{"formula": "BeAl2O4 (beryllium aluminate)", "sg": "Pnma", "experiment": "a = 9.402, b = 5.475, c = 4.426 Å (diffraction, on the paper's own axes)", "xc": "r2SCAN+D4", "cell length a [Å]": 9.378, "b-axis length [Å]": 5.459, "lattice parameter c [Å]": 4.412}
{"formula": "chalcostibite copper antimony disulfide", "experiment": "a = 6.021, b = 3.802, c = 14.501 Å (orthorhombic chalcostibite, powder XRD, on the paper's own axes)", "xc": "RPBE", "cell length a [Å]": 6.230, "b-axis length [Å]": 3.881, "lattice parameter c [Å]": 14.818}